- Pb2MnO4 (P-421c): HSE06 (remark: in its own antiferromagnetic order) magnetic moment 0.00 μB per atom
- NiNb2O6 (Pbcn): rev-vdW-DF2 (remark: in its own antiferromagnetic order) magnetic moment 0.00 μB per atom
- Th3Si2 (P4/mbm): BLYP magnetic moment 0.00 μB per atom
- barium iridate (Pm-3m): rev-vdW-DF2 magnetic moment 0.00 μB per atom [experiment: BaIrO3 (9-layer polytype, C2/m): saturation moment per atom = 0.006 μB (5 K, magnetisation)]
- corundum-type titanium(III) oxide: rVV10 magnetic moment 0.00 μB per atom
- tetragonal pentamolybdenum trisilicide (I4/mcm): LAK magnetic moment 0.00 μB per atom
- Co2SiO4 (Pnma): LDA (remark: in its own antiferromagnetic order) magnetic moment 0.00 μB per atom
- L12 FeNi3: AM05 magnetic moment 1.18 μB per atom [experiment: saturation moment per atom = 1.183 μB (magnetic induction)]
- L21 Fe2VSn: vdW-DF-cx (remark: in its own antiferromagnetic order) magnetic moment 0.00 μB per atom
- Zr2Ga (I4/mcm): LDA magnetic moment 0.00 μB per atom
- spinel manganese ferrite: rev-vdW-DF2 magnetic moment 0.71 μB per atom [experiment: saturation moment per atom = 0.654 μB (spinel, ceramic, extrapolated to 0 K, fired at 1400 C, same for oxygen pressures 2e-4 to 2e-1 atm)]
- thorium sesquisulfide (Pnma): r²SCAN+D4 magnetic moment 0.06 μB per atom
- LuFe2O4 (R-3m): vdW-DF2 (remark: in its own antiferromagnetic order) magnetic moment 0.00 μB per atom [experiment: net moment = 0.414 μB/atom (a saturated moment, from the magnetisation)]
- 1T-nickel ditelluride (P-3m1): vdW-DF2 magnetic moment 0.00 μB per atom
- L12 TaRh3: r²SCAN+rVV10 magnetic moment 0.00 μB per atom
- cubic perovskite rubidium cobalt fluoride: HSE06+D3 (remark: in its own antiferromagnetic order) magnetic moment 0.00 μB per atom
- Fe3Al2Si4 (Cmcm): vdW-DF-cx magnetic moment 0.00 μB per atom
- NbCo3 (P63mc): revTPSS magnetic moment 0.61 μB per atom [experiment: NbCo3 (C15, Fd-3m): saturation moment per atom = 0.128 μB]
- tantalum (Im-3m): revTPSS magnetic moment 0.00 μB per atom
- MnPSe3 (R-3): PBEsol (remark: in its own antiferromagnetic order) magnetic moment 0.00 μB per atom
- hexagonal close-packed thulium: revPBE+D3 (remark: 4f moments left out) magnetic moment 0.00 μB per atom [experiment: saturation moment per atom = 7.12 μB (observed saturation moment)]
- rhombohedral titanium trifluoride (R-3c): r²SCAN-L (remark: in its own antiferromagnetic order) magnetic moment 0.00 μB per atom
- NaYbS2 (R-3m): B3LYP (remark: in its own antiferromagnetic order) magnetic moment 0.00 μB per atom [experiment: saturation moment per atom = 0.4 μB (in a saturating field, in the basal plane, high-field magnetization)]
- Ho-211 (BaHo2CuO5): PBE+D3 (remark: in its own antiferromagnetic order; 4f moments left out) magnetic moment 0.00 μB per atom